First-principles data

PET-OMAD-S (machine-learned potential) predicts that Cs2InH5 (space group P4/mmm) has a GH of 12.71 GPa, a VRH Young's modulus of 29.88 GPa, a single-crystal elastic constant C11 of 31.83 GPa, a single-crystal elastic constant C12 of 0.46 GPa, a single-crystal elastic constant C13 of 8.20 GPa and a single-crystal elastic constant C33 of 45.71 GPa.
PBEsol predicts that Ca4MgIn3 (space group #166) has a lowest zone-center optical phonon frequency (negative if imaginary) of 57.93 cm⁻¹.
PBEsol gives CaLaMn4As4 (space group P4/mmm) a lowest zone-center optical phonon frequency (negative if imaginary) of 60.59 cm⁻¹.
optB86b-vdW gives tetragonal PbO (+2.25% shear strain between [100] and [001]) a computed direct band gap of 2.140 eV. In experiments on unstrained PbO (P4/nmm), the smallest direct gap is 2.84 eV (300 K, optical absorption).
r2SCAN gives NpP (space group #194) (remark: doubtful: it relaxed to a cell whose proportions differ from the given one's by over 8%) a mean density of states in a window of roughly ±0.2 eV centred on EF of 0.321 states/eV per atom, an avg. Fermi velocity vF of 1.524 10⁵ m/s, a DOS spin polarization near EF of 99.76 %, a GH of 23.22 GPa, a VRH Young's modulus of 63.11 GPa and a max. atomic spin moment ms of 3.659 μ_B. Experimentally, NpP (Fm-3m) has an ordered moment of 2.2 μB (for Np).
BEEF-vdW gives Nb2CrSi6 (space group #21) a mean density of states in a window of roughly ±0.2 eV centred on EF of 0.418 states/eV per atom.
optB88-vdW predicts that CdZrO3 (space group Pnma) has an effective mass of electrons of 0.37 mₑ.
r2SCAN predicts that Mn5Rh (space group #123) has a magnetic moment of 3.4 Bohr magnetons per atom.